Simulation summary

| crystal | space group | case | method | remark | result | expt. |
|---|---|---|---|---|---|---|
| Ge₂SiAs | R3̄m | temperature: 300 | HSE06+D3 | without scattering by electrons, k-mesh untested | maximum directional lattice thermal conductivity κ_lat at room temperature (BTE with HSE06 force constants) 39.59 W m-1 K-1; mean phonon thermal conductivity κ_ph at room temperature for isotopically pure material (Boltzmann transport, HSE06) 34.42 W m-1 K-1; BTE-calculated a-axis lattice thermal conductivity κ_L at room temperature at the HSE06 level 39.59 W m-1 K-1; κ_ph,b (300 K, HSE06 BTE) 39.59 W m-1 K-1; c-axis lattice thermal conductivity at room temperature from the Boltzmann transport equation with HSE06 10.53 W m-1 K-1 | - |
| LaY7O12 | C2/c | - | HSE06 hybrid DFT | - | maximum directional lattice thermal conductivity κ_lat at room temperature (BTE with HSE06 force constants) 7.90 W m-1 K-1 | - |
| InGa3N4 | I-42m | temperature: 300 | HSE06 hybrid DFT | - | maximum directional lattice thermal conductivity κ_lat at room temperature (BTE with HSE06 force constants) 88.42 W m-1 K-1; mean phonon thermal conductivity κ_ph at room temperature for isotopically pure material (Boltzmann transport, HSE06) 98.28 W m-1 K-1; 4-phonon scattering normalised by total scattering for heat-transporting modes at room temperature (phonon Boltzmann equation, HSE06 hybrid DFT) 4.0 %; MFP below which phonons contribute 50% of κ_lat at room temperature (HSE06, BTE) 260.2 nm; BTE-calculated a-axis lattice thermal conductivity κ_L at room temperature at the HSE06 level 88.42 W m-1 K-1; κ_ph,b (300 K, HSE06 BTE) 88.42 W m-1 K-1 | In0.25Ga0.75N (alloy, P63mc): thermal conductivity = 2.8 W/(m K) (film, 608 nm, 295 K, time-domain thermoreflectance) |
| WTe₉O₃₀ | R3̄ | temperature: 300 | HSE06 hybrid DFT | - | maximum directional lattice thermal conductivity κ_lat at room temperature (BTE with HSE06 force constants) 43.20 W m-1 K-1; mean phonon thermal conductivity κ_ph at room temperature for isotopically pure material (Boltzmann transport, HSE06) 34.82 W m-1 K-1; 4-phonon scattering normalised by total scattering for heat-transporting modes at room temperature (phonon Boltzmann equation, HSE06 hybrid DFT) 2.0 %; MFP below which phonons contribute 50% of κ_lat at room temperature (HSE06, BTE) 99.5 nm; BTE-calculated a-axis lattice thermal conductivity κ_L at room temperature at the HSE06 level 29.51 W m-1 K-1; κ_ph,b (300 K, HSE06 BTE) 29.51 W m-1 K-1 | - |
| CuBO₂ | I4̄2d | temperature: 300 | HSE06 hybrid DFT | - | maximum directional lattice thermal conductivity κ_lat at room temperature (BTE with HSE06 force constants) 8.36 W m-1 K-1; mean phonon thermal conductivity κ_ph at room temperature for isotopically pure material (Boltzmann transport, HSE06) 8.30 W m-1 K-1; 4-phonon scattering normalised by total scattering for heat-transporting modes at room temperature (phonon Boltzmann equation, HSE06 hybrid DFT) 23.2 %; MFP below which phonons contribute 50% of κ_lat at room temperature (HSE06, BTE) 44.0 nm; BTE-calculated a-axis lattice thermal conductivity κ_L at room temperature at the HSE06 level 8.14 W m-1 K-1; κ_ph,b (300 K, HSE06 BTE) 8.14 W m-1 K-1 | - |
| KCaMoReO₈ | P2/c | temperature: 300 | HSE06 hybrid DFT | - | maximum directional lattice thermal conductivity κ_lat at room temperature (BTE with HSE06 force constants) 1.20 W m-1 K-1; mean phonon thermal conductivity κ_ph at room temperature for isotopically pure material (Boltzmann transport, HSE06) 0.92 W m-1 K-1; 4-phonon scattering normalised by total scattering for heat-transporting modes at room temperature (phonon Boltzmann equation, HSE06 hybrid DFT) 18.2 %; MFP below which phonons contribute 50% of κ_lat at room temperature (HSE06, BTE) 3.9 nm; BTE-calculated a-axis lattice thermal conductivity κ_L at room temperature at the HSE06 level 1.10 W m-1 K-1; κ_ph,b (300 K, HSE06 BTE) 0.60 W m-1 K-1 | - |
| bixbyite Sc₂O₃ | - | temperature: 300 | HSE06 hybrid DFT | - | maximum directional lattice thermal conductivity κ_lat at room temperature (BTE with HSE06 force constants) 14.22 W m-1 K-1; mean phonon thermal conductivity κ_ph at room temperature for isotopically pure material (Boltzmann transport, HSE06) 14.25 W m-1 K-1; 4-phonon scattering normalised by total scattering for heat-transporting modes at room temperature (phonon Boltzmann equation, HSE06 hybrid DFT) 2.2 %; MFP below which phonons contribute 50% of κ_lat at room temperature (HSE06, BTE) 71.3 nm; BTE-calculated a-axis lattice thermal conductivity κ_L at room temperature at the HSE06 level 14.22 W m-1 K-1; κ_ph,b (300 K, HSE06 BTE) 14.22 W m-1 K-1 | thermal conductivity = 16.5 W/(m K) (single crystal) |
| MgAl₂SiP₄ | I4̄ | temperature: 300 | HSE06 hybrid DFT | - | maximum directional lattice thermal conductivity κ_lat at room temperature (BTE with HSE06 force constants) 46.19 W m-1 K-1; mean phonon thermal conductivity κ_ph at room temperature for isotopically pure material (Boltzmann transport, HSE06) 45.08 W m-1 K-1; 4-phonon scattering normalised by total scattering for heat-transporting modes at room temperature (phonon Boltzmann equation, HSE06 hybrid DFT) 6.8 %; MFP below which phonons contribute 50% of κ_lat at room temperature (HSE06, BTE) 241.5 nm; BTE-calculated a-axis lattice thermal conductivity κ_L at room temperature at the HSE06 level 46.19 W m-1 K-1; κ_ph,b (300 K, HSE06 BTE) 46.19 W m-1 K-1 | - |
| GeTe₂ | I4̄2d | temperature: 300 | HSE06 hybrid DFT | - | maximum directional lattice thermal conductivity κ_lat at room temperature (BTE with HSE06 force constants) 1.64 W m-1 K-1; mean phonon thermal conductivity κ_ph at room temperature for isotopically pure material (Boltzmann transport, HSE06) 1.38 W m-1 K-1; 4-phonon scattering normalised by total scattering for heat-transporting modes at room temperature (phonon Boltzmann equation, HSE06 hybrid DFT) 21.0 %; MFP below which phonons contribute 50% of κ_lat at room temperature (HSE06, BTE) 17.3 nm; BTE-calculated a-axis lattice thermal conductivity κ_L at room temperature at the HSE06 level 1.21 W m-1 K-1; κ_ph,b (300 K, HSE06 BTE) 1.21 W m-1 K-1 | - |
| Cs₃KHf₂O₆ | P2₁/m | - | HSE06 hybrid DFT | - | maximum directional lattice thermal conductivity κ_lat at room temperature (BTE with HSE06 force constants) 1.44 W m-1 K-1 | - |
| sulvanite (Cu₃VS₄) | - | temperature: 300 | HSE06 hybrid DFT | - | maximum directional lattice thermal conductivity κ_lat at room temperature (BTE with HSE06 force constants) 7.73 W m-1 K-1; mean phonon thermal conductivity κ_ph at room temperature for isotopically pure material (Boltzmann transport, HSE06) 7.82 W m-1 K-1; 4-phonon scattering normalised by total scattering for heat-transporting modes at room temperature (phonon Boltzmann equation, HSE06 hybrid DFT) 16.7 %; MFP below which phonons contribute 50% of κ_lat at room temperature (HSE06, BTE) 196.8 nm; BTE-calculated a-axis lattice thermal conductivity κ_L at room temperature at the HSE06 level 7.73 W m-1 K-1; κ_ph,b (300 K, HSE06 BTE) 7.73 W m-1 K-1 | - |
| Ca₂Ge₃O₈ | R3̄m | temperature: 300 | HSE06 hybrid DFT | - | maximum directional lattice thermal conductivity κ_lat at room temperature (BTE with HSE06 force constants) 16.70 W m-1 K-1; mean phonon thermal conductivity κ_ph at room temperature for isotopically pure material (Boltzmann transport, HSE06) 15.36 W m-1 K-1; 4-phonon scattering normalised by total scattering for heat-transporting modes at room temperature (phonon Boltzmann equation, HSE06 hybrid DFT) 1.9 %; MFP below which phonons contribute 50% of κ_lat at room temperature (HSE06, BTE) 60.1 nm; BTE-calculated a-axis lattice thermal conductivity κ_L at room temperature at the HSE06 level 16.70 W m-1 K-1; κ_ph,b (300 K, HSE06 BTE) 16.70 W m-1 K-1 | - |
| Zn₃GeP₂Se₂ | P4̄m2 | temperature: 300 | HSE06 hybrid DFT | - | maximum directional lattice thermal conductivity κ_lat at room temperature (BTE with HSE06 force constants) 18.66 W m-1 K-1; mean phonon thermal conductivity κ_ph at room temperature for isotopically pure material (Boltzmann transport, HSE06) 17.82 W m-1 K-1; 4-phonon scattering normalised by total scattering for heat-transporting modes at room temperature (phonon Boltzmann equation, HSE06 hybrid DFT) 11.3 %; MFP below which phonons contribute 50% of κ_lat at room temperature (HSE06, BTE) 198.9 nm; BTE-calculated a-axis lattice thermal conductivity κ_L at room temperature at the HSE06 level 18.66 W m-1 K-1; κ_ph,b (300 K, HSE06 BTE) 18.66 W m-1 K-1 | - |
| HfSi₂O₃N₂ | Pbam | temperature: 300, grain: 20 | HSE06 hybrid DFT | - | maximum directional lattice thermal conductivity κ_lat at room temperature (BTE with HSE06 force constants) 50.92 W m-1 K-1; mean phonon thermal conductivity κ_ph at room temperature for isotopically pure material (Boltzmann transport, HSE06) 29.28 W m-1 K-1; 4-phonon scattering normalised by total scattering for heat-transporting modes at room temperature (phonon Boltzmann equation, HSE06 hybrid DFT) 8.5 %; MFP below which phonons contribute 50% of κ_lat at room temperature (HSE06, BTE) 110.5 nm; BTE-calculated a-axis lattice thermal conductivity κ_L at room temperature at the HSE06 level 19.35 W m-1 K-1; κ_ph,b (300 K, HSE06 BTE) 16.82 W m-1 K-1 | - |
| Al₄Ge₃O₁₂ | C2/m | temperature: 300 | HSE06 hybrid DFT | - | maximum directional lattice thermal conductivity κ_lat at room temperature (BTE with HSE06 force constants) 37.57 W m-1 K-1; mean phonon thermal conductivity κ_ph at room temperature for isotopically pure material (Boltzmann transport, HSE06) 24.08 W m-1 K-1; 4-phonon scattering normalised by total scattering for heat-transporting modes at room temperature (phonon Boltzmann equation, HSE06 hybrid DFT) 2.4 %; MFP below which phonons contribute 50% of κ_lat at room temperature (HSE06, BTE) 62.1 nm; BTE-calculated a-axis lattice thermal conductivity κ_L at room temperature at the HSE06 level 17.11 W m-1 K-1; κ_ph,b (300 K, HSE06 BTE) 37.57 W m-1 K-1 | - |
| CaLu₂O₄ | Fd3̄m | temperature: 300 | HSE06 hybrid DFT | - | maximum directional lattice thermal conductivity κ_lat at room temperature (BTE with HSE06 force constants) 14.85 W m-1 K-1; mean phonon thermal conductivity κ_ph at room temperature for isotopically pure material (Boltzmann transport, HSE06) 14.87 W m-1 K-1; 4-phonon scattering normalised by total scattering for heat-transporting modes at room temperature (phonon Boltzmann equation, HSE06 hybrid DFT) 3.3 %; MFP below which phonons contribute 50% of κ_lat at room temperature (HSE06, BTE) 173.4 nm; BTE-calculated a-axis lattice thermal conductivity κ_L at room temperature at the HSE06 level 14.85 W m-1 K-1; κ_ph,b (300 K, HSE06 BTE) 14.85 W m-1 K-1 | - |
| Be₂AlPN₄ | Pc | - | HSE06 hybrid DFT | - | maximum directional lattice thermal conductivity κ_lat at room temperature (BTE with HSE06 force constants) 95.31 W m-1 K-1 | - |
| Be₄SeS₃ | P4̄3m | temperature: 300 | HSE06 hybrid DFT | - | maximum directional lattice thermal conductivity κ_lat at room temperature (BTE with HSE06 force constants) 78.06 W m-1 K-1; mean phonon thermal conductivity κ_ph at room temperature for isotopically pure material (Boltzmann transport, HSE06) 94.83 W m-1 K-1; 4-phonon scattering normalised by total scattering for heat-transporting modes at room temperature (phonon Boltzmann equation, HSE06 hybrid DFT) 3.9 %; MFP below which phonons contribute 50% of κ_lat at room temperature (HSE06, BTE) 277.1 nm; BTE-calculated a-axis lattice thermal conductivity κ_L at room temperature at the HSE06 level 78.06 W m-1 K-1; κ_ph,b (300 K, HSE06 BTE) 78.06 W m-1 K-1 | - |
| trirutile ZnTa₂O₆ | - | temperature: 300 | HSE06 hybrid DFT | - | maximum directional lattice thermal conductivity κ_lat at room temperature (BTE with HSE06 force constants) 4.57 W m-1 K-1; mean phonon thermal conductivity κ_ph at room temperature for isotopically pure material (Boltzmann transport, HSE06) 4.33 W m-1 K-1; 4-phonon scattering normalised by total scattering for heat-transporting modes at room temperature (phonon Boltzmann equation, HSE06 hybrid DFT) 14.3 %; MFP below which phonons contribute 50% of κ_lat at room temperature (HSE06, BTE) 11.0 nm; BTE-calculated a-axis lattice thermal conductivity κ_L at room temperature at the HSE06 level 4.57 W m-1 K-1; κ_ph,b (300 K, HSE06 BTE) 4.57 W m-1 K-1 | - |
| K₂ZnGeS₄ | I4̄2m | temperature: 300 | HSE06 hybrid DFT | - | maximum directional lattice thermal conductivity κ_lat at room temperature (BTE with HSE06 force constants) 4.00 W m-1 K-1; mean phonon thermal conductivity κ_ph at room temperature for isotopically pure material (Boltzmann transport, HSE06) 1.99 W m-1 K-1; 4-phonon scattering normalised by total scattering for heat-transporting modes at room temperature (phonon Boltzmann equation, HSE06 hybrid DFT) 21.1 %; MFP below which phonons contribute 50% of κ_lat at room temperature (HSE06, BTE) 8.7 nm; BTE-calculated a-axis lattice thermal conductivity κ_L at room temperature at the HSE06 level 0.94 W m-1 K-1; κ_ph,b (300 K, HSE06 BTE) 0.94 W m-1 K-1 | - |
| GaAlF₆ | P312 | temperature: 300 | HSE06 hybrid DFT | - | maximum directional lattice thermal conductivity κ_lat at room temperature (BTE with HSE06 force constants) 18.44 W m-1 K-1; mean phonon thermal conductivity κ_ph at room temperature for isotopically pure material (Boltzmann transport, HSE06) 14.31 W m-1 K-1; 4-phonon scattering normalised by total scattering for heat-transporting modes at room temperature (phonon Boltzmann equation, HSE06 hybrid DFT) 4.3 %; MFP below which phonons contribute 50% of κ_lat at room temperature (HSE06, BTE) 48.7 nm; BTE-calculated a-axis lattice thermal conductivity κ_L at room temperature at the HSE06 level 12.16 W m-1 K-1; κ_ph,b (300 K, HSE06 BTE) 12.16 W m-1 K-1 | - |
| ZrWRe₂N₆ | Cmcm | temperature: 300 | HSE06 hybrid DFT | k-mesh untested | maximum directional lattice thermal conductivity κ_lat at room temperature (BTE with HSE06 force constants) 48.54 W m-1 K-1; mean phonon thermal conductivity κ_ph at room temperature for isotopically pure material (Boltzmann transport, HSE06) 37.43 W m-1 K-1; BTE-calculated a-axis lattice thermal conductivity κ_L at room temperature at the HSE06 level 48.54 W m-1 K-1; κ_ph,b (300 K, HSE06 BTE) 45.05 W m-1 K-1; c-axis lattice thermal conductivity at room temperature from the Boltzmann transport equation with HSE06 11.40 W m-1 K-1 | - |
| Cd₃BeS₄ | I4̄2m | - | HSE06 hybrid DFT | - | maximum directional lattice thermal conductivity κ_lat at room temperature (BTE with HSE06 force constants) 7.64 W m-1 K-1 | - |
| InGa₂P₃ | I4̄m2 | temperature: 300 | HSE06 hybrid DFT | - | maximum directional lattice thermal conductivity κ_lat at room temperature (BTE with HSE06 force constants) 59.40 W m-1 K-1; mean phonon thermal conductivity κ_ph at room temperature for isotopically pure material (Boltzmann transport, HSE06) 54.87 W m-1 K-1; 4-phonon scattering normalised by total scattering for heat-transporting modes at room temperature (phonon Boltzmann equation, HSE06 hybrid DFT) 19.6 %; MFP below which phonons contribute 50% of κ_lat at room temperature (HSE06, BTE) 505.6 nm; BTE-calculated a-axis lattice thermal conductivity κ_L at room temperature at the HSE06 level 59.40 W m-1 K-1; κ_ph,b (300 K, HSE06 BTE) 59.40 W m-1 K-1 | - |
| beta-Y₂Si₂O₇ | C2/m | temperature: 300 | HSE06 hybrid DFT | - | maximum directional lattice thermal conductivity κ_lat at room temperature (BTE with HSE06 force constants) 11.71 W m-1 K-1; mean phonon thermal conductivity κ_ph at room temperature for isotopically pure material (Boltzmann transport, HSE06) 9.52 W m-1 K-1; 4-phonon scattering normalised by total scattering for heat-transporting modes at room temperature (phonon Boltzmann equation, HSE06 hybrid DFT) 13.2 %; MFP below which phonons contribute 50% of κ_lat at room temperature (HSE06, BTE) 47.9 nm; BTE-calculated a-axis lattice thermal conductivity κ_L at room temperature at the HSE06 level 11.70 W m-1 K-1; κ_ph,b (300 K, HSE06 BTE) 7.24 W m-1 K-1 | thermal conductivity = 6.3 W/(m K) (polycrystal, 295 K, steady-state thermoreflectance) |
| Cs2MoSiN4 | F-43m | temperature: 300 | HSE06 hybrid DFT | - | maximum directional lattice thermal conductivity κ_lat at room temperature (BTE with HSE06 force constants) 7.17 W m-1 K-1; mean phonon thermal conductivity κ_ph at room temperature for isotopically pure material (Boltzmann transport, HSE06) 7.24 W m-1 K-1; 4-phonon scattering normalised by total scattering for heat-transporting modes at room temperature (phonon Boltzmann equation, HSE06 hybrid DFT) 12.9 %; MFP below which phonons contribute 50% of κ_lat at room temperature (HSE06, BTE) 6.7 nm; BTE-calculated a-axis lattice thermal conductivity κ_L at room temperature at the HSE06 level 7.17 W m-1 K-1; κ_ph,b (300 K, HSE06 BTE) 7.17 W m-1 K-1 | - |
| anatase-type ZrO₂ | I4₁/amd | temperature: 300, grain: 20 | HSE06 hybrid DFT | - | maximum directional lattice thermal conductivity κ_lat at room temperature (BTE with HSE06 force constants) 19.02 W m-1 K-1; mean phonon thermal conductivity κ_ph at room temperature for isotopically pure material (Boltzmann transport, HSE06) 16.01 W m-1 K-1; 4-phonon scattering normalised by total scattering for heat-transporting modes at room temperature (phonon Boltzmann equation, HSE06 hybrid DFT) 10.0 %; MFP below which phonons contribute 50% of κ_lat at room temperature (HSE06, BTE) 30.5 nm; BTE-calculated a-axis lattice thermal conductivity κ_L at room temperature at the HSE06 level 19.02 W m-1 K-1; κ_ph,b (300 K, HSE06 BTE) 19.02 W m-1 K-1 | ZrO2 (phase not stated): thermal conductivity = 2.1 W/(m K) (ceramic, 298 K) |
| Na₃In₂Hf₄N₈F | P3m1 | - | HSE06 hybrid DFT | - | maximum directional lattice thermal conductivity κ_lat at room temperature (BTE with HSE06 force constants) 13.63 W m-1 K-1 | - |
| YCo₃O₆ | C2/m | temperature: 300 | HSE06 hybrid DFT | - | maximum directional lattice thermal conductivity κ_lat at room temperature (BTE with HSE06 force constants) 49.15 W m-1 K-1; mean phonon thermal conductivity κ_ph at room temperature for isotopically pure material (Boltzmann transport, HSE06) 34.95 W m-1 K-1; 4-phonon scattering normalised by total scattering for heat-transporting modes at room temperature (phonon Boltzmann equation, HSE06 hybrid DFT) 3.7 %; MFP below which phonons contribute 50% of κ_lat at room temperature (HSE06, BTE) 39.6 nm; BTE-calculated a-axis lattice thermal conductivity κ_L at room temperature at the HSE06 level 49.13 W m-1 K-1; κ_ph,b (300 K, HSE06 BTE) 39.00 W m-1 K-1 | - |
| LiBa3CeMgCd4As7 | R3m | temperature: 300 | HSE06 hybrid DFT | - | maximum directional lattice thermal conductivity κ_lat at room temperature (BTE with HSE06 force constants) 2.92 W m-1 K-1; mean phonon thermal conductivity κ_ph at room temperature for isotopically pure material (Boltzmann transport, HSE06) 2.50 W m-1 K-1; 4-phonon scattering normalised by total scattering for heat-transporting modes at room temperature (phonon Boltzmann equation, HSE06 hybrid DFT) 5.7 %; MFP below which phonons contribute 50% of κ_lat at room temperature (HSE06, BTE) 32.2 nm; BTE-calculated a-axis lattice thermal conductivity κ_L at room temperature at the HSE06 level 2.92 W m-1 K-1; κ_ph,b (300 K, HSE06 BTE) 2.92 W m-1 K-1 | - |
| IrPS | P2₁3 | temperature: 300 | HSE06 hybrid DFT | - | maximum directional lattice thermal conductivity κ_lat at room temperature (BTE with HSE06 force constants) 69.74 W m-1 K-1; mean phonon thermal conductivity κ_ph at room temperature for isotopically pure material (Boltzmann transport, HSE06) 72.13 W m-1 K-1; 4-phonon scattering normalised by total scattering for heat-transporting modes at room temperature (phonon Boltzmann equation, HSE06 hybrid DFT) 2.1 %; MFP below which phonons contribute 50% of κ_lat at room temperature (HSE06, BTE) 279.6 nm; BTE-calculated a-axis lattice thermal conductivity κ_L at room temperature at the HSE06 level 69.74 W m-1 K-1; κ_ph,b (300 K, HSE06 BTE) 69.74 W m-1 K-1 | - |
| Cu3AgP8 | Pc | - | HSE06 hybrid DFT | - | maximum directional lattice thermal conductivity κ_lat at room temperature (BTE with HSE06 force constants) 0.94 W m-1 K-1 | - |